Simulation summary

[PBEsol] InGa3Al2N6 in P3m1, neutral Ga vacancy (site 2 of 3), 36-atom cell: calculated largest gap near EF = 0.501 eV, calculated energy separation between the highest filled and lowest empty states = 0.000 eV
[HSE06@PBE] AlInMgO4 in R3m: calculated largest gap near EF = 4.268 eV, calculated energy separation between the highest filled and lowest empty states = 4.268 eV
[HSE06@PBE] SiO2 in P1, Bi substituting for Si (site 3 of 4), 25% Bi: calculated largest gap near EF = 4.153 eV, calculated energy separation between the highest filled and lowest empty states = 1.441 eV, net magnetic moment of the simulation cell (spin only) = 1 μB, largest single-site spin moment (m_max) = 0.179 μB [observed: undoped SiO2 (phase not stated): band gap = 9.0 eV (300 K)]
[HSE06@PBE] 2H-WSe2 in P63/mmc, neutral missing selenium atom (v_Se), 24-atom supercell: calculated largest gap near EF = 1.110 eV, calculated energy separation between the highest filled and lowest empty states = 1.110 eV [observed: undoped WSe2 (P63/mmc): band gap = 1.2 eV (indirect)]
[r²SCAN] Cu7NaO4 in C2/m, chlorine on the oxygen site (Cl_O) (4-fold site), on 1 of 8 sublattice sites (remark: doubtful: the moment doesn't fit the electron count, so bands are partly filled on this k-mesh): calculated largest gap near EF = 0.426 eV, calculated energy separation between the highest filled and lowest empty states = 0.000 eV
[HSE06] Bi4S3Te3 in P-1, neutral bismuth-on-tellurium antisite (Bi_Te) (6-fold site), 30-atom supercell: calculated largest gap near EF = 0.337 eV, calculated energy separation between the highest filled and lowest empty states = 0.000 eV [observed: undoped Bi2Te1.5S1.5 (alloy, R-3m): band gap = 0.2 eV (ARPES at 10-80 K)]
[PBE] Al3Sc5N8 in Cmm2, neutral missing scandium atom (v_Sc) (site 3 of 4), 32-atom supercell (remark: doubtful: the moment doesn't fit the electron count, so bands are partly filled on this k-mesh): calculated largest gap near EF = 0.960 eV, calculated energy separation between the highest filled and lowest empty states = 0.000 eV
[PBEsol] LiZnP in F-43m, Mg substituting for Li, 1 in 16: calculated largest gap near EF = 1.148 eV, calculated energy separation between the highest filled and lowest empty states = 0.000 eV [observed: undoped LiZnP (half-Heusler, F-43m): band gap = 2.04 eV]
[HSE06@PBE] Al5P3As2 in R3m, gallium on the aluminum site (Ga_Al) (site 1 of 5), on 1 of 15 sublattice sites: calculated largest gap near EF = 2.003 eV, calculated energy separation between the highest filled and lowest empty states = 2.003 eV
[HSE06] Ga3P2As in Cm, neutral phosphorus-on-arsenic antisite (P_As) (site 2 of 2), 36-atom supercell: calculated largest gap near EF = 2.178 eV, calculated energy separation between the highest filled and lowest empty states = 2.178 eV
[PBE0@PBE] GeSi5N8 in Pm, carbon on the nitrogen site (C_N) (site 3 of 8), on 1 of 16 sublattice sites: calculated largest gap near EF = 2.906 eV, calculated energy separation between the highest filled and lowest empty states = 2.783 eV, net magnetic moment of the simulation cell (spin only) = 1 μB, largest single-site spin moment (m_max) = 0.234 μB
[WC] Zn2MgO3 in R3: calculated largest gap near EF = 1.455 eV, calculated energy separation between the highest filled and lowest empty states = 1.455 eV [observed: Zn2MgO3 (alloy, P63mc): band gap = 3.99 eV (film, optical transmission)]
[HSE06@PBE] GaAl2N3 in Cm: calculated largest gap near EF = 4.407 eV, calculated energy separation between the highest filled and lowest empty states = 4.407 eV [observed: GaAl2N3 (alloy, P63mc): band gap = 4.87 eV (film, optical transmittance and reflectance)]
[PBE+D3(BJ)] 2H-SiC in P63mc, neutral Si vacancy, 36-atom cell: calculated largest gap near EF = 1.941 eV, calculated energy separation between the highest filled and lowest empty states = 0.000 eV [observed: undoped SiC (2H, P63mc): band gap = 3.2 eV]
[PBE] wolframite-type WZnO4: calculated largest gap near EF = 2.851 eV, calculated energy separation between the highest filled and lowest empty states = 2.851 eV
[r²SCAN] Ga3InS6 in R3: calculated largest gap near EF = 0.944 eV, calculated energy separation between the highest filled and lowest empty states = 0.944 eV
[LDA] rock-salt RbH in Fm-3m, K substituting for Rb, 1 in 27: calculated largest gap near EF = 2.546 eV, calculated energy separation between the highest filled and lowest empty states = 2.546 eV [observed: undoped RbH (Fm-3m): optical gap = 4.91 eV (at an unstated temperature, by optical transmission)]
[MS2] β-Ge3N4 in P63/m, neutral missing nitrogen atom (v_N) (site 2 of 2), 28-atom supercell (remark: doubtful: the moment doesn't fit the electron count, so bands are partly filled on this k-mesh): calculated largest gap near EF = 1.487 eV, calculated energy separation between the highest filled and lowest empty states = 0.000 eV
[HSE06@PBE] ZrBaO3 in Cmmm, +0.8% biaxial strain in the (110) plane: calculated largest gap near EF = 4.892 eV, calculated energy separation between the highest filled and lowest empty states = 4.892 eV [observed: unstrained ZrBaO3 (cubic perovskite, Pm-3m): band gap = 5.3 eV]
[PBE0@PBE] WMoSe2Te2 in P3m1: calculated largest gap near EF = 1.702 eV, calculated energy separation between the highest filled and lowest empty states = 1.702 eV
[PBE] WO2, P substituting for O in a sheet, 4.17% P: calculated largest gap near EF = 1.211 eV, calculated energy separation between the highest filled and lowest empty states = 0.000 eV
[LDA] InScN2 in R-3m: calculated largest gap near EF = 1.755 eV, calculated energy separation between the highest filled and lowest empty states = 1.755 eV
[HSE06] AlInScN3 in P3m1, neutral missing aluminum atom (v_Al), 24-atom supercell (remark: doubtful: the moment doesn't fit the electron count, so bands are partly filled on this k-mesh): calculated largest gap near EF = 1.542 eV, calculated energy separation between the highest filled and lowest empty states = 0.000 eV, net magnetic moment of the simulation cell (spin only) = 1.999 μB, largest single-site spin moment (m_max) = 0.428 μB
[PBE0] BeSO4 in I-4, neutral missing oxygen atom (v_O), 30-atom supercell: calculated largest gap near EF = 8.016 eV, calculated energy separation between the highest filled and lowest empty states = 8.016 eV